When ε-FeSi-type NiSi is calculated with r²SCAN, the density is 6.476 g/cm³, the average nearest-neighbor distance is 2.334 angstrom, the length of lattice vector a is 4.465 angstrom and the average Ni-site bond length (7 nearest neighbors) is 2.392 angstrom. Experiment gives NiSi (Pnma) a density of 5.93 g/cm³.

We ran LDA on Co2La2O3Se2 (I4/mmm, No. 139) (non-spin-polarized) (remark: doubtful) and found that its density of states within about 0.2 eV of the Fermi energy is 0.516 states/eV per atom.

When As2BSc (Cm, No. 8) (biaxial ε∥ = -3%, (001) plane) is calculated with PBE, the volume is 16.9 Å^3/atom.

When ordered Sn0.5Ge0.25Si0.25O2 (Cmm2, No. 35) is calculated with r²SCAN, the calculated Eg is 1.78 eV.

We ran PBE on L21 CuRh2Sn (biaxial ε∥ = +1.2%, (001) plane) (remark: without LO-TO splitting) and found that its highest-frequency Γ mode without LO–TO splitting is 197 cm⁻¹.

When ordered Hf0.25Zr0.5Ti0.25O2 (Cm, No. 8) (+1.5% [100] uniaxial strain) is calculated with PBE, the volume is 13.8 Å^3/atom.

When Mn6FeCu (Pm-3) is calculated with r²SCAN (remark: doubtful), the bulk modulus B0 is 292 GPa.

We ran PBEsol on ordered Sc0.5In0.5N (P4/mmm, No. 123) and found that its volume is 11.9 Å^3/atom.

When orthorhombic KNbO3 is calculated with PBEsol (remark: doubtful: the cell may not be fully relaxed), the minimum optical phonon frequency ω_min at the Γ point (imaginary modes negative) is -52.89 cm⁻¹, the average ε∞ is 5.585 and the orientationally averaged refractive index in the long-wavelength limit is 2.363. Experiment gives KNbO3 (Amm2) an electronic permittivity of 4.69 and a refractive index of 2.33 (at 633 nm).

When Lu3O12Sb5 (I-43m, No. 217) is calculated with PBEsol, the density is 7.359 g/cm³, the average nearest-neighbor distance is 2.027 angstrom, the length of lattice vector a is 10.62 angstrom and the average Lu-site bond length (4 nearest neighbors) is 2.195 angstrom.

We ran vdW-DF-C09 on anatase HfO2 and found that its volume is 13.9 Å^3/atom. As measured, HfO2 (P21/c) has a volume of 11.53 Å³/atom (diffraction).

We ran r2SCAN+SOC on C3SiTi4 (P6_3/mmc, No. 194) (remark: doubtful) and found that its density of states within about 0.4 eV of the Fermi energy is 0.244 states/eV per atom.